Calculated properties

SnO<sub>2</sub> (0001) surface [No. 164] by r2SCAN+rVV10 → ionization potential 8.60 eV [experiment: SnO2 (P42/mnm): ionisation energy = 7.9 eV]
Ba<sub>3</sub>Bi<sub>2</sub>Zn<sub>2</sub>Sc<sub>2</sub>O<sub>5</sub> [No. 139] by r²SCAN → density 6.82 g/cm³, cohesive energy 4.95 eV/atom
Sm<sub>5</sub>Pt<sub>2</sub>Sb (112) surface [No. 140] by r²SCAN → surface energy 1.04 J/m²
AgAuInGaO₄ [P2/c, monoclinic] by HSE → calculated least direct gap 1.42 eV, calculated band gap with spin-orbit coupling 1.32 eV, density 8.60 g/cm³, energy above competing phases 22 meV/atom
Ba<sub>24</sub>In<sub>15</sub>BiP<sub>32</sub> [No. 1] by HSEsol → energy of formation -0.93 eV per atom
LiAlSnTa<sub>2</sub>WO<sub>12</sub> [No. 113] by r²SCAN → calculated band gap 3.22 eV
alpha-BiB3O6 [C2] by HSE06+D3 → calculated band gap 5.32 eV [experiment: band gap = 4.55 eV (single crystal)]
PbZnO2 [P-3m1] by r²SCAN → shear modulus 16 GPa, Young's modulus 41 GPa